First-principles data

Q: What does r²SCAN give for PbGeS₃ (P2₁, No. 4)?
A: The ε_∞ is 6.89.

In experiments on TeO2 (alpha-TeO2 tetragonal, P41212), the highest zone-centre phonon is 784 cm⁻¹ (single crystal, polarized Raman).
Q: What does HSE06 give for TeO₂ (tellurium dioxide) (Fdd2, No. 43) (remark: without LO-TO splitting)?
A: The maximum zone-center phonon frequency (no LO-TO splitting) is 789 cm⁻¹.

Task: estimate the r²SCAN result for ThHfN₂ (R-3m, No. 166).
Answer: volumetric mass density 12.95 g cm⁻³, energy above the convex hull of competing phases 22 meV atom⁻¹, energy of cohesion 7.27 eV atom⁻¹ and electronic density of states at the Fermi level N(E_F) 0.26 per eV per atom

Task: estimate the r²SCAN+rVV10 result for RbPtTl₄Te₂ (P4/mmm, No. 123).
Answer: volume 32.4 Å³ per atom

Q: What does linear response in PBEsol give for PdAuSb₂ (P-3m1, No. 164)?
A: The electron-phonon mass enhancement parameter λ is 0.53.

Q: What does r²SCAN+rVV10 give for RbTlCl (Cmcm, No. 63)?
A: The net magnetization is 0.00 Bohr magnetons per atom.

When Ag2HgI4 (I-4) is measured, the band gap is 2.45 eV (nanostructure, diffuse reflectance).
Q: What does HSE06 give for Ag₂HgI₄ (silver tetraiodomercurate) (I-42m, No. 121)?
A: The calculated smallest direct band-gap energy E_g,dir is 2.09 eV.

Experiment gives Ca3GeO (Pm-3m) a volume of 21.14 Å³/atom (diffraction).
Q: What does HSE06 give for Ca₃GeO (C222₁, No. 20)?
A: The volume is 21.2 Å³ per atom.